Simulation summary

HSE06 gives orthorhombic ordered Sc₄Sn₀.₅Ge₁.₅N (Amm2, No. 38) a density of states within about 0.4 eV of the Fermi level of 0.573 states/eV per atom. r²SCAN predicts that a substitutional zirconium impurity at the niobium site (ZrNb) (8-fold site) in monoclinic Nb₆Si₅ (C2/c, No. 15) (1 of 24 replaced) has a density of states within about 0.4 eV of the Fermi level of 0.492 states/eV per atom. SevenNet-0 (machine-learned potential) predicts that SrZnCl4 (I41/a) has a shear modulus (Hill average) of 12.83 GPa, a Young's modulus (Hill average) of 34.03 GPa, an elastic constant C11 of 53.57 GPa, an elastic constant C12 of 26.22 GPa, an elastic constant C13 of 23.15 GPa and an elastic constant C33 of 43.71 GPa. rVV10 gives a neutral lead monovacancy (VPb) in rhombohedral SnPbLa₂O₆ (R3, No. 146) (40-atom cell, chemical potentials of the pure elements) (remark: doubtful: it includes the strain energy of another functional's geometry) a formation energy of 2.54 eV. LDA predicts that the (110) surface of CoPd3 (P4/mmm) (7.6 Å film) has a magnetic moment of 0.74 μB/atom. HSE06 gives a substitutional rhenium impurity at the gallium site (ReGa) in alpha-copper gallium oxide (14.3% Re doping) (remark: doubtful) a calculated widest gap near the Fermi level of 0.959 eV and a net spin moment of the cell of 2 μB. Experimentally, undoped CuGaO2 (R-3m) has a band gap of 2.55 eV (powder, optical absorption). WC gives rhombohedral SnPb₄S₄Te (R3m, No. 160) (remark: doubtful: it includes the strain energy of another functional's geometry) a formation energy of -0.49 eV/atom. r²SCAN gives a neutral calcium monovacancy (VCa) in rhombohedral ZnPt₃Ca₂ (R3̄m, No. 166) (24-atom cell, chemical potentials of the pure elements) a formation energy of 2.10 eV. r²SCAN gives the (0 1 0) surface of monoclinic iron(II) pyrophosphate (Fe₂P₂O₇) (C2/m, No. 12) (12.0 Å thick film) an ionization potential of 3.97 eV. r2SCAN-L gives cubic AlY (Pm3̄m, No. 221) a formation energy of -0.45 eV/atom. HISS gives Ni2GeO4 (Fd-3m) a calculated widest gap near the Fermi level of 4.860 eV, a calculated gap between filled and empty levels of 4.860 eV and a largest spin moment on one atom of 1.764 μB. In the lab, it shows an ordered moment of 2.2 μB (spinel, for Ni, neutron diffraction). PBEsol predicts that tetragonal Mo₃Nb₅ (P4/mmm, No. 123) has a density of states within about 0.2 eV of the Fermi level of 0.778 states/eV per atom, a shear modulus (Hill average) of 75.36 GPa, a Young's modulus (Hill average) of 202.7 GPa, an elastic constant C11 of 383.7 GPa, an elastic constant C12 of 133.5 GPa and an elastic constant C13 of 140.7 GPa.